DFT results

When Ba2GdInTe5 (space group Cmc21) is calculated with PBE, the lattice constant a is 4.598 Å, the b is 20.596 Å and the cell length c is 14.272 Å. Experiment gives it a = 4.501, b = 20.064, c = 14.078 Å (153 K, diffraction, on the paper's own axes).
We ran HSE06+D3 on 9R-barium ruthenate (space group R-3m) and found that its lattice constant a is 5.688 Å and its cell length c is 21.329 Å. As measured, it has a = 5.75, c = 21.6 Å (9R, ceramic).